Simulation summary

crystal, symmetry, case, functional, remark, result, expt.
TlAsCl4, Cmmm, -, LDA, -, computed band gap 0.90 eV, -
Ge2N2O, Cmc2_1, "(110) face, 14.8 Å film", PBEsol, -, computed band gap 2.15 eV, -
AlOCl (aluminum chloride oxide), Pmmn, -, HSE06@PBE, -, computed width of the largest electronic gap close to EF 7.275 eV; computed occupied-unoccupied gap 7.275 eV, -
MnP-type nickel monogermanide, -, "(001) face, 8.6 Å film", r2SCAN, -, computed band gap 0.00 eV, -
ordered Ba0.5Sr0.5TiO3, P4mm, "Fe_Ti defect (site 1 of 2), 1 in 8", PBEsol, -, energy of substitution 6.42 eV, -
MoVS4, P-6m2, "Cr_V defect, 1 in 4", PBE+D3(BJ), -, a-axis lattice constant 3.132 Å; cell length c 11.77 Å; mean dopant-site bond length (CN = 6) 2.309 Å; change in average atomic volume -1.080 %, -
PdNb2S6, -, "v_S[0] defect (site 2 of 3) in a sheet, 27-atom cell, from the pure elements", r2SCAN, -, defect formation enthalpy ΔHf 2.15 eV, -
ordered Cs1.5K0.5PdCl4, Fmmm, -, PBEsol, doubtful, electron effective mass m* 1.31 m0, -
GaAlAsSb, P3m1, "(11-20) surface, 8.3 Å film", PBE, doubtful: it includes the strain energy of another functional's geometry, surface formation energy 0.42 J m-2, -
In4AlP4Sb, I-4, "(100) surface, 4.7 Å film", PBEsol, -, mean nearest-neighbour distance 2.491 Å; vertical distance between the film's topmost and bottommost nuclei 4.202 Å; shortest interatomic distance d_min 2.177 Å, -
AlI3O9, P6_3, -, SevenNet-l3i5 (machine-learned potential), -, E_f -0.86 eV per atom, -
ZnSiN2 (zinc silicon nitride), R-3m, "(11-20) face, 4.2 Å film", PBEsol, -, work function 4.51 eV, -
WGeSi, C2/m, "(001) face, 18.1 Å film", PBEsol, -, mean nearest-neighbour distance 2.599 Å; vertical distance between the film's topmost and bottommost nuclei 17.02 Å; shortest interatomic distance d_min 2.530 Å, -
β1-NiZn, -, -, PBEsol, -, density of states N(E) averaged over approximately EF ± 0.2 eV 0.297 states/eV per atom, -
ordered Cd0.5Zn0.5Te, I-42d, "(110) face, 6.7 Å film", PBEsol, -, surface formation energy 0.32 J m-2, -
ordered YSc0.5Al0.5N2, R3m, -, r2SCAN, -, E_f -1.71 eV per atom, -
Nb2N3, P-3m1, "(10-10) face, 10.4 Å film", r2SCAN, -, density of states N(E) averaged over approximately EF ± 0.2 eV 0.298 states/eV per atom, -
La3YAl4O12, Im-3m, -, SevenNet-0 (machine-learned potential), -, E_f -3.31 eV per atom, -
MoAg, P21/m, "Nb substituting for Mo, 1 in 16", r2SCAN, doubtful: it includes the strain energy of another functional's geometry, energy of substitution -0.40 eV, -
Ni2Ge (dinickel germanide), P6_3/mmc, -, PBE, -, density of states N(E) averaged over approximately EF ± 0.4 eV 0.581 states/eV per atom, -
BaSnGe2, Cmcm, -, r2SCAN, -, volume per atom 28.1 A^3/atom, -
Cs3Sb2Br9 (caesium antimony bromide), P-3m1, -, PBEsol, -, ρ_calc 4.396 g/cm³; mean nearest-neighbour distance 2.981 Å; a-axis lattice constant 7.843 Å; cell length c 9.652 Å; avg. distance from Sb to its 6 NNs 2.785 Å, "a = 7.902, c = 9.712 Å (layered vacancy-ordered perovskite, 300 K, powder XRD)"
Na3VO4 (trisodium orthovanadate), I-42m, "(100) face, 10.0 Å film", PBEsol, -, surface formation energy 0.73 J m-2, -
schreibersite (triiron phosphide), -, -, HSE06, -, highest spin moment of any atom 3.015 μB, "ordered moment 2.12 μB (for Fe, neutron diffraction)"